BaBeC3 in #129; r²SCAN+rVV10; net magnetic moment: 0.00 μB/atom
K2PdBr2Cl2 in #5; an optimally tuned hybrid (PBE-based, with a spin-orbit correction); calculated excess of the least direct gap over the band gap, by the optimally tuned hybrid: 0.03 eV
Ti2TaC2 in #70; r2SCAN meta-GGA; net magnetic moment: 0.00 μB/atom
Li3Zn4Fe3O10 in Pm; r²SCAN+U; largest atomic moment: 3.73 μB; magnetisation: 0.00 T; lead of parallel spins over the best other order: -192 meV per magnetic atom
NiMn2Cr2O8 in #2; r2SCAN meta-GGA; density: 5.33 g/cm³; energy above competing phases: 63 meV/atom; cohesive energy: 5.15 eV/atom
wurtzite-derived ZnSiN2; r²SCAN+rVV10; density: 4.94 g/cm³; energy above competing phases: -212 meV/atom; cohesive energy: 5.05 eV/atom
Li2PbF6 in R-3; HSE06 hybrid DFT; calculated band gap: 5.28 eV
CePt3Cr4O12 in #204; r²SCAN+U; shear modulus: 103 GPa; Young's modulus: 268 GPa
Cu2GaBSe4 in #82; r2SCAN meta-GGA; net magnetic moment: 0.00 μB/atom
Sb2OS2 in #5; r²SCAN+rVV10; volume: 22.3 Å³/atom; vs experiment: Sb2OS2 (P-1): volume 21.36 Å³/atom (diffraction)
CoRhBe2 in #225; DFT (PBEsol); largest atomic moment: 0.50 μB; magnetisation: 0.18 T; size of the spin polarisation at Fermi level: 53 %; lead of parallel spins over the best other order: 12 meV per magnetic atom
RbMnTaS4 in #40; r²SCAN+rVV10; calculated band gap: 1.81 eV
FeCr(BO3)2 in #14; r²SCAN+rVV10; density: 4.30 g/cm³; energy above competing phases: 0 meV/atom; cohesive energy: 6.20 eV/atom
AcNpO4 in #14; r2SCAN meta-GGA; volume: 15.7 Å³/atom
LiMn2FeO4 in #31; r2SCAN meta-GGA; density: 4.14 g/cm³; energy above competing phases: 17 meV/atom; cohesive energy: 4.94 eV/atom
Hf2Ir2Sn in P-3m1; DFT (PBE); volume: 20.3 Å³/atom
TlMoCl6 in #8; HSE06 hybrid DFT; volume: 32.1 Å³/atom
AcTh2O4N in R3m; r2SCAN meta-GGA; net magnetic moment: 0.00 μB/atom
Cr5B3 in I4/mcm; DFT (PBE); bulk modulus: 292 GPa
KPt4Bi2 in R-3m; r²SCAN+rVV10; formation energy: -0.22 eV/atom
RbWF7 in #186; DFT (PBE); formation energy: -2.77 eV/atom
TmMg3TlPb3 in #194; r2SCAN meta-GGA (remark: 4f moments left out); net magnetic moment: 0.00 μB/atom
AgAlCl5 in #12, kelvin: 600; PBEsol+DMFT on the frontier bands at 600 K, paramagnetic; paramagnet's gap by DMFT on the frontier bands: 3.1 eV; paramagnet's lasting local moment along one axis by DMFT on the frontier bands: 1 μB; instantaneous local moment along one axis by DMFT on the frontier bands: 1 μB
Mg2Al2Se5 in #5; r²SCAN+rVV10; density: 3.64 g/cm³; energy above competing phases: 27 meV/atom; cohesive energy: 3.93 eV/atom